First-principles data

InAuNiSn [P3m1], (11-20)-oriented surface, 6.2 Å slab
functional: r²SCAN
remark: doubtful: it includes the strain energy of another functional's geometry
surface energy: 0.97 J/m²

GeSi7 [R3m], neutral Si vacancy (site 6 of 7), 32-atom cell
functional: GGA-PBEsol
mean outward shift of the defect site's first shell of neighbours: -0.128 Å
largest shift of a host atom: 0.392 Å

La2Ni4Si3Ge [Amm2]
functional: GGA-PBEsol
formation energy: -0.81 eV per atom

TiCoSi [P-62m], (10-10)-oriented surface, 20.6 Å slab
functional: GGA-PBEsol
mean distance to the nearest neighbour: 2.386 Å
distance between the film's outermost nuclei: 19.56 Å
shortest distance between two atoms: 2.270 Å

Si2CGe [R3m], (11-20)-oriented surface, 6.7 Å slab
functional: GGA-PBE
computed band gap: 0.00 eV

BaCuRuAs2 [I-4m2]
functional: r2SCAN+rVV10
remark: doubtful: it includes the strain energy of another functional's geometry
formation energy: -0.61 eV per atom

GeSi5 [Imm2], (100) surface, 7.8 Å film, hydrogen-capped
functional: DFT-LDA
ionization energy: 4.83 eV

ZnV2O6 [C2], neutral Zn-on-V antisite, 36-atom cell
functional: r²SCAN
net spin moment of the cell: 1 μB
largest spin moment on one atom: 0.787 μB

BiSb3Se2Te4 [Pm]
functional: PBE+D3(BJ)
remark: doubtful: the gap is so narrow that the bands may be inverted
electron effective mass: 0.20 electron masses

TiRuTe [F-43m], (110)-oriented surface, 10.7 Å slab
functional: r²SCAN
mean distance to the nearest neighbour: 2.545 Å
distance between the film's outermost nuclei: 9.141 Å
shortest distance between two atoms: 2.369 Å

WMo3STe7 [P3m1], neutral molybdenum vacancy defect (VMo) (site 3 of 3), supercell of 36 atoms
functional: GGA-PBE
net spin moment of the cell: 0.000 μB
largest spin moment on one atom: 0.000 μB

PdNb2O3S3 [Cm], sheet, 1 layer
functional: PBE+D3(BJ)
formation energy: -1.31 eV per atom

hexagonal CdS
functional: PBE0@PBE
computed smallest direct gap: 2.683 eV
measured: band gap = 2.42 eV (bulk)

CuAuSn [I4/mmm], (001)-oriented surface, 6.5 Å slab
functional: DFT-LDA
density of states within about 0.2 eV of the Fermi level: 0.329 states/eV per atom

Fe2CoNi [Pmma], (100) surface, 7.0 Å film
functional: GGA-PBEsol
mean distance to the nearest neighbour: 2.441 Å
distance between the film's outermost nuclei: 5.256 Å
shortest distance between two atoms: 2.431 Å

GeTe [Ibam]
functional: rev-vdW-DF2
volume: 35.9 Å³ per atom
measured: GeTe (Fm-3m): volume = 26.81 Å³/atom (diffraction)